Simulation summary

Calculations on RuPt5Pd4 (P4/mmm) with DFT (PBEsol) yield a density of states within about 0.2 eV of the Fermi energy of 1.581 states/eV per atom, a polycrystalline shear modulus in the Voigt-Reuss-Hill approximation of 86.25 GPa, a polycrystalline Young's modulus (Hill) of 232.8 GPa, a C11 of 408.1 GPa, a C12 of 163.3 GPa and a C13 of 212.9 GPa.

With DFT-LDA, we obtain for S substituting for C in PuNiC2 (Amm2) (25% S) a density of states within about 0.4 eV of the Fermi energy of 1.621 states/eV per atom, a near-EF spin polarization of 83.33 %, a net spin magnetic moment per cell of 9.803 Bohr magnetons and a largest local spin magnetic moment μ_spin of 4.792 Bohr magnetons.

Calculations on the point defect B_C in Nb2C (Pnma) (1 in 8) with rev-vdW-DF2 (remark: doubtful: it includes the strain energy of another functional's geometry) yield an energy of substitution of 0.86 eV.

With r²SCAN+SOC, we obtain for TaPt2 (I4/mmm) a density of states within about 0.2 eV of the Fermi energy of 0.395 states/eV per atom and an average Fermi velocity of 5.129 10⁵ m/s.

Calculations on the point defect Sc_Ca in CaTiSb2 (R3m) (1 in 7) with DFT (PBEsol) yield a density of states within about 0.4 eV of the Fermi energy of 0.567 states/eV per atom.

Calculations on Ba2WO3F4 (Cc) with DFT (PBEsol) yield a unit-cell edge length a of 11.41 Å, a lattice constant b of 9.333 Å, a c-axis length of 7.169 Å, a D_calc of 6.281 g/cc, a mean NN distance of 2.180 Å and an interaxial angle β in the conventional cell of 126.2 degrees. In experiments on it, a = 11.51, b = 9.38, c = 7.19 Å (powder diffraction, on the paper's own axes).

Calculations on the point defect Ag_Ge in orthorhombic CuGeO3 (Pmma) (1 in 8) with PET-OMat-S+D3(BJ) (machine-learned potential) (remark: not the ground state) yield an energy of substitution of 5.74 eV.

With HSE06 hybrid DFT, we obtain for a (001) film of Pb8Te (about 10 Å thick) (remark: doubtful: this k-mesh is coarse for a metal) an E_vac − EF of 3.85 eV.

With r²SCAN+rVV10, we obtain for Y6Rh5Ga (Immm) a mean atomic volume of 20.2 A^3/atom.

With PET-OMat-S (machine-learned potential), we obtain for Pt substituting for Fe in ZrFeCo4 (F-43m) (1 in 4) an energy of substitution of -1.19 eV.

With DFT-LDA, we obtain for the (111) surface of VCr (Fd-3m) (13.3 Å film) a density of states within about 0.2 eV of the Fermi energy of 0.885 states/eV per atom.

Calculations on the neutral point defect Vac_Ga (site 4 of 8) in Ga8P2As3Sb3 (Pm) (32-atom cell, from the pure elements) with DFT-LDA (remark: doubtful: it includes the strain energy of another functional's geometry) yield a formation enthalpy of 2.64 eV.